DFT results

KBiO₂ (R-3m) was studied in DFT (PBEsol), where its electron effective mass m* equals 0.34 mₑ.

V3S4 (C2/m) was studied in DFT (PBEsol), where its calculated density equals 4.513 g/cm^3, its nearest-neighbor distance averaged over all atoms equals 2.332 Å, its a-axis length equals 12.37 Å, its lattice parameter b equals 3.189 Å, its unit-cell edge length c equals 5.794 Å and its lattice parameter β (conventional cell) equals 115.2 °. Experiment gives it a = 12.599, b = 3.282, c = 5.867 Å (diffraction, on the paper's own axes).

ScInSn (F-43m) was studied in LDA (VWN), where its density of states N(E) averaged over approximately EF ± 0.2 eV equals 1.058 states/eV per atom and its mean Fermi speed equals 3.923 10⁵ m/s.

PtSn₄ (Ccce) (-1.2% (001) biaxial strain) was studied in DFT (r2SCAN), where its volume equals 23.6 Å^3/atom. When unstrained PtSn4 (Ccce) is measured, the volume is 23.39 Å³/atom (diffraction).

Within DFT-LDA, Ge₅Si₂C (P3m1) (+3% uniaxial strain parallel to [11-20]) is found to have a density of states N(E) averaged over approximately EF ± 0.2 eV of 0.069 states/eV per atom, a strain energy Es of 7.212 meV atom⁻¹ and an applied uniaxial stress (σ > 0 for tension) of 4.181 GPa.

Hg₃S₂Se (P-3m1) (at the lattice parameters of Pb₃S₂Se) was studied in RPBE (remark: doubtful), where its Fermi-level density of states equals 0.622 states/eV per atom.

Within DFT (PBEsol), ordered Hf₀.₅Ti₀.₅O₂ (R-3m) is found to have a harmonic mean of the directional hole effective masses of 0.644 mₑ.

Within DFT (PBEsol), PbMgS2 (P3m1) is found to have a calculated density of 5.713 g/cm^3, a nearest-neighbor distance averaged over all atoms of 2.732 Å, an a-axis length of 3.896 Å, a unit-cell edge length c of 19.61 Å and a mean distance d_avg of the 6 nearest atoms from the Mg site of 2.653 Å.

Within DFT (PBE), K3Cd2Cl7 (I4/mmm) (-2.25% biaxial strain in the (100) plane, other dimensions held) is found to have a computed direct gap Eg,dir of 2.958 eV.

Within DFT (PBE), HfNb₃O₈ (Immm) (remark: doubtful: it includes the strain energy of another functional's geometry) is found to have an enthalpy of formation of -2.71 eV/atom.

ordered Zr₀.₅Ti₀.₅Ir₂ (F-43m) (P = 5 GPa) was studied in BLYP, where its density of states N(E) averaged over approximately EF ± 0.2 eV equals 1.085 states/eV per atom.

HfZr₂CN₂ (Imm2) ([001]–[100] shear strain: +1.8%) was studied in DFT (PBE), where its computed electronic band gap equals 0.00 eV.